Computed values

Calculations on PbCd2SSe2 (space group P3m1) with DFT-PBEsol yield a formation energy of -0.52 eV per atom.

With DFT-HSE06, we obtain for CoAs2O6 (space group P-31m) a largest spin moment on one atom of 2.769 μB. Measurements on CoAs2O6 (P-31m) find an ordered moment of 2.66 μB (for Co, low-temperature neutron powder diffraction).

With PET-OMat-S+D3(BJ) (machine-learned potential), we obtain for Bi3SbSeTe5 (space group R3m) (+1% biaxial strain in the (0001) plane) a volume of 32.7 Å³ per atom.

Calculations on Mg2Zn3S5 (space group Imm2) (+1% uniaxial strain along [010]) with MVS yield a hole mass (harmonic mean over directions) of 0.595 m_e.

Calculations on Au2Ga2Se3S (space group Fmm2) with DFT-PBEsol yield a hole mass (harmonic mean over directions) of 0.521 m_e.

Calculations on Al2S3 (space group I41md) with DFT-PBEsol yield a volume of 23.6 Å³ per atom.

Calculations on HfVBr6 (space group P-31m) (spins 120° spiral) with HSE06+D3(BJ) yield a largest spin moment on one atom of 2.572 μB and an energy relative to the parallel start of -18.65 meV per V atom.

Calculations on TiSn3S6Te2 (space group P3m1) with HSE06+D3(BJ) yield a density of states within about 0.4 eV of the Fermi level of 0.145 states/eV per atom.

With PET-OMAD-S+D3(BJ) (machine-learned potential), we obtain for GaAlS2 (space group P-6m2) a lowest optical phonon at the zone centre (negative if imaginary) of 33.36 cm⁻¹.

With DFT-HSE06, we obtain for Ba3CaGe2O8 (space group P-3m1) (remark: doubtful: two programs disagree under PBEsol) a mean distance to the nearest neighbour of 1.963 Å.

Calculations on Ga4AlBN6 (space group P3m1) with DFT-HSE06 yield a volume of 10.3 Å³ per atom.

Calculations on MgCd6ZnS8 (space group P-42m) with LC-ωPBE yield a calculated band gap of 7.47 eV.

With DFT-HSE06, we obtain for SnSi3O8 (space group C2) a mean distance from the O site to its 2 nearest neighbours of 1.692 Å.

Calculations on Ca2Pt2Zn (space group Immm) with HISS+SOC yield a density of states within about 0.2 eV of the Fermi level of 0.297 states/eV per atom.

Calculations on TaTiNbW4Cr (space group R-3m) (R-3m order with 100% unlike pairs) with DFT (LDA) (remark: doubtful: it includes the strain energy of another functional's geometry) yield a formation energy of 0.02 eV per atom.

With PBE0, we obtain for Sn4S6SeTe (space group R3m) (+3.6% shear strain between [11-20] and [0001]) a calculated smallest direct gap of 1.647 eV.